Ge7Si3 [R3m], at 2 GPa
functional: DFT-LDA
harmonic mean of the directional hole effective masses: 0.128 mₑ

PtPdNi2Ge4 [Pm]
functional: DFT-LDA
shortest Ge–X distance (X in the first shell): 2.305 Å
first-shell Ge bond distance (max.): 2.775 Å

Ti3Zn [Pmm2], +0.75% isotropic strain within the (001) plane
functional: DFT (PBEsol)
cell volume per atom: 16.0 A^3/atom

ordered Sn0.5Si0.5O2 [P-3m1]
functional: r2SCAN meta-GGA
remark: doubtful: it includes the strain energy of another functional's geometry
E_f: -2.04 eV atom⁻¹

tungsten(IV) oxide [Pa-3]
functional: DFT (PBEsol)
cell volume per atom: 10.2 A^3/atom
observed: WO2 (P21/c): volume = 11.09 Å³/atom (diffraction)

ordered Ba0.5Sr0.5HfO3 [P4/mmm], +2% biaxial strain in (100), no Poisson relaxation
functional: DFT (PBEsol)
remark: doubtful
harmonic mean of the directional hole effective masses: 1.226 mₑ
total energy per atom referenced to zero strain: 13.80 meV atom⁻¹

BaAl2SnO6 [R32]
functional: DFT (PBEsol)
CBM effective mass: 0.19 mₑ

MgGeO2 [P4mm], P = 1.5 GPa
functional: rev-vdW-DF2
volume strain εV: -5.657 %

W2SSe3 [P-3m1]
functional: PET-OMAD-S (machine-learned potential)
remark: doubtful: it includes the strain energy of another functional's geometry
E_f: -0.66 eV atom⁻¹

ordered Hf0.5Zr0.5Se2 [P-3m1]
functional: optB88-vdW
cell volume per atom: 25.6 A^3/atom

anatase titania, -1% isotropic strain within the (001) plane
functional: PBEsol+D3(BJ)
static εr: 40.6
observed: unstrained TiO2 (anatase, I41/amd): static permittivity = 30

AlB3As4 [Pmm2]
functional: PBE+D3
cell volume per atom: 20.2 A^3/atom

Sn2CSi2 [R3m]
functional: r2SCAN meta-GGA
density of states within about 0.2 eV of the Fermi energy: 0.171 states/eV per atom

NiFe [C2/m], uniaxial strain ε = -1.5% along [010]
functional: PET-OMat-S (machine-learned potential)
cell volume per atom: 11.2 A^3/atom
observed: unstrained NiFe (P4/mmm): volume = 11.49 Å³/atom (diffraction)

ZrNbO4 [P-4m2]
functional: MACE-MPA-0 (machine-learned potential)
single-crystal elastic constant C11: 314.8 GPa
single-crystal elastic constant C12: 225.0 GPa
single-crystal elastic constant C13: 83.55 GPa
single-crystal elastic constant C33: 280.7 GPa
single-crystal elastic constant C44: -36.38 GPa

NbIrAl2 [I-4m2]
functional: LDA (VWN)
density of states within about 0.2 eV of the Fermi energy: 0.646 states/eV per atom
average electron speed at the Fermi level: 3.213 10⁵ m/s

Co3Au3Sn2 [Amm2], uniaxial strain ε = -3% along [100]
functional: DFT (PBEsol)
mass per unit volume: 12.82 g/cc
mean nearest-neighbor separation: 2.565 Å
shortest Sn–X distance (X in the first shell): 2.598 Å
first-shell Sn bond distance (max.): 2.920 Å

ordered InGa0.5Al0.5O3 [P-6m2]
functional: r2SCAN meta-GGA
harmonic mean of the directional hole effective masses: 1.905 mₑ
Voigt–Reuss–Hill shear modulus: 89.53 GPa
Young's modulus (Voigt–Reuss–Hill average): 234.1 GPa
single-crystal elastic constant C11: 306.5 GPa
single-crystal elastic constant C12: 162.3 GPa

ZrSi5N8 [Pm]
functional: PET-MAD-S 1.6 (machine-learned potential)
E_f: -1.22 eV atom⁻¹

GeTiCSn [R3m]
functional: rev-vdW-DF2
cell volume per atom: 19.2 A^3/atom

Nb5C2N3 [R-3m], -0.5% isotropic strain within the (10-10) plane
functional: PET-MAD-S 1.6 (machine-learned potential)
cell volume per atom: 11.1 A^3/atom

Sn3C [P3m1]
functional: RPBE
cell volume per atom: 25.5 A^3/atom

cubic perovskite SrTaO3
functional: DFT (PBEsol)
cell volume per atom: 13.0 A^3/atom

Ca3SiSe [P3m1]
functional: r2SCAN meta-GGA
cell volume per atom: 28.7 A^3/atom

InAlO3 [R32], +2% biaxial strain in the (10-10) plane
functional: DFT (PBEsol)
total energy per atom referenced to zero strain: 7.649 meV atom⁻¹
avg. in-plane stress (+ = tension): 6.086 GPa

rock-salt SiC [Fm-3m]
functional: SevenNet-0 (machine-learned potential)
ΔE (vs. P63mc phase): 736.5 meV atom⁻¹

SrMg2N2 [P-3m1], -3.6% isotropic strain within the (0001) plane
functional: DFT (PBE)
cell volume per atom: 13.9 A^3/atom

RuSi2 [I4/mmm]
functional: DFT (PBEsol)
cell volume per atom: 13.0 A^3/atom

TaVWN3 [Amm2], +2.4% uniaxial strain along [001], other dimensions held
functional: PET-OMat-S (machine-learned potential)
total energy per atom referenced to zero strain: 10.95 meV atom⁻¹
uniaxial normal stress (compression negative): 13.99 GPa

KMgLaH6 [P3m1]
functional: MACE-MPA-0 (machine-learned potential)
minimum optical phonon frequency ω_min at the Γ point (imaginary modes negative): -238.4 cm-1

orthorhombic chromium orthovanadate
functional: SCAN
remark: not the ground state; doubtful: it includes the strain energy of another functional's geometry
E_f: -2.61 eV atom⁻¹

ordered W0.75Mo0.25Ge0.25Si1.75 [Cm]
functional: WC
density of states within about 0.4 eV of the Fermi energy: 0.142 states/eV per atom